Calculated properties

CuSiO3 (Pmma), Mg substituting for Si, 25% Mg / optB86b-vdW (remark: not the ground state) / computed largest gap near EF: 2.415 eV / computed electronic gap between occupied and empty levels: 0.000 eV [measured: undoped CuSiO3 (dehydrated dioptase, R-3): band gap = 3.52 eV (powder, 300 K, UV-VIS reflectance)]
CsHIF7 (P-1), K at the Cs position, 1 in 4 / DD-r2SCANH / computed largest gap near EF: 9.786 eV / computed electronic gap between occupied and empty levels: 9.786 eV